Computed values

crystal  symmetry  case  method  remark  result  observed
CoAgRu6  P2/m  -  r2SCAN meta-GGA  -  V/N 13.8 Å^3/atom  -
MgCdCl2  P63/mmc  -  PET-OMat-S (machine-learned potential)  doubtful: it includes the strain energy of another functional's geometry  relative energy vs. the R3̄m polymorph -0.05 meV per atom  -
Pb₄SnSe₂Te₃  R3̄m, rhombohedral  -  HSE06 hybrid DFT  -  calculated Eg 0.75 eV  -
Fe₂CdSi  P4/mmm, tetragonal  -  r2SCAN meta-GGA  doubtful: it relaxed to a cell whose proportions differ from the given one's by over 8%  second-order elastic constant C12 98.10 GPa; second-order elastic constant C13 95.25 GPa; second-order elastic constant C33 131.1 GPa; second-order elastic constant C44 79.17 GPa; maximum local spin moment 2.329 μB; Poisson's ratio (Voigt–Reuss–Hill average) 0.333  -
LiFePb2O6  I4/m  -  r2SCAN+rVV10  -  calculated Eg 0.00 eV  -
BaMgAg2V2O8  P-3  -1.6% uniaxial strain along [0001]  HSE06 hybrid DFT  -  calculated lowest direct bandgap 4.687 eV  -
MnFe₄Pd₂Ni  P4/mmm, tetragonal  -1.2% uniaxial strain parallel to [100]  r2SCAN meta-GGA  -  net magnetization 2.11 μB/atom  -
monoclinic Y₂O₃  C2/m, monoclinic  -  DFT (PBEsol)  -  electron effective mass m* 1.06 m0  -
Ba2Ga3Al4Ge  P-4m2  +4.5% biaxial strain in the (001) plane  r2SCAN+SOC  -  calculated Eg 0.00 eV  -
Sn₂BiScSe₅  Cmc2₁, orthorhombic  -  PET-OMAD-S (machine-learned potential)  without LO-TO splitting  ω_max(Γ) 235 cm-1  -
TlH₂N  P2₁/m, monoclinic  biaxially strained by +1.5% in the (001) plane, cell otherwise fixed  vdW-DF2  doubtful: a control may not isolate what it is meant to, or may not be quite as described  electron effective mass m* 0.36 m0  -
Rb₂KCu₃P₂  R3̄m, rhombohedral  -  r2SCAN meta-GGA  -  V/N 25.2 Å^3/atom  -
PN₂Cl₅  P1, triclinic  -  r2SCAN+D4  -  calculated lowest direct bandgap 3.313 eV  -
K₂FeSe₂O₆  R3̄m, rhombohedral  -  r2SCAN meta-GGA  -  V/N 15.0 Å^3/atom  -
Cr₈Ru  I4/mmm, tetragonal  biaxially strained by +3% in the (001) plane, cell otherwise fixed  MACE-MPA-0 (machine-learned potential)  -  strain energy Es 31.85 meV per atom; average in-plane stress (tensile positive) 13.32 GPa  -
Na2SiS3  Cmc21  -  r2SCAN meta-GGA  -  V/N 23.8 Å^3/atom  -
rock-salt HgO  Fm-3m  started as rocksalt  r2SCAN meta-GGA  -  V/N 14.5 Å^3/atom  HgO (Imm2): volume 16.13 Å³/atom (diffraction)
CdZn₂SeTe₂  P3m1, trigonal  +0.75% uniaxial strain parallel to [112̄0]  HSE06 hybrid DFT  -  calculated lowest direct bandgap 1.007 eV; strain energy Es -0.210 meV per atom; uniaxial tensile stress (negative in compression) 0.406 GPa  -
Pt₁₀PbSi  Pmmm, orthorhombic  -  DFT (PBEsol)  -  density of states N(E) averaged over approximately EF ± 0.4 eV 0.781 states/eV per atom; G_VRH 48.19 GPa; VRH-averaged elastic modulus E 135.6 GPa; Poisson's ratio (Voigt–Reuss–Hill average) 0.407; speed of sound (longitudinal, polycrystalline) 3.953 km s⁻¹; speed of sound (shear waves, polycrystal) 1.567 km s⁻¹  -
LuAuSnS₃  Cmcm, orthorhombic  -  MGGAC  -  calculated lowest direct bandgap 1.459 eV  -
Zr₃TiSb₄  P6̄m2, hexagonal  P6̄m2 configuration, 50% heteroatomic pairs  r2SCAN meta-GGA  -  calculated Eg 0.00 eV  -
HfCo₄Zn₂Ge  P4/mmm, tetragonal  -  vdW-DF2  -  V/N 13.6 Å^3/atom  -
SbO2IF8  P21/c  at 2 GPa  r2SCAN+D3(BJ)-ATM  -  V/N 12.5 Å^3/atom  SbO2IF8 (P21/c) at ambient pressure: volume 14.60 Å³/atom (diffraction)
Ir₅NiCu₄  P3m1, trigonal  -  HSEsol  -  calculated Eg 0.00 eV  -